Simulation summary

iodine (I) [P2/c] (+1% biaxial strain in the (001) plane) was studied in LDA (remark: without LO-TO splitting), where its maximum zone-center phonon frequency (no LO-TO splitting) equals 153 1/cm. In experiments on unstrained I (Cmce), the highest zone-centre phonon is 189.3 cm⁻¹ (Raman spectroscopy). MgZnHgO₃ [P2/m] was studied in PBEsol (remark: without LO-TO splitting), where its maximum zone-center phonon frequency (no LO-TO splitting) equals 676 1/cm. Within r2SCAN, Rb₃TeO₃F₃ [R3] (on the lattice of Cs3TeO3F3) (remark: without LO-TO splitting) is found to have a maximum zone-center phonon frequency (no LO-TO splitting) of 746 1/cm. CdY₂Ag [P4/mmm] (on the lattice of MgY2Ag) was studied in PBEsol (remark: without LO-TO splitting), where its maximum zone-center phonon frequency (no LO-TO splitting) equals 144 1/cm.